DFT results

Within HSE06@PBE, monoclinic gallium oxide(100) (6.1 Å film) is found to have an EA of 4.73 eV. As measured, it has an electron affinity of 4 eV (single crystal, (100) face, photoemission spectroscopy).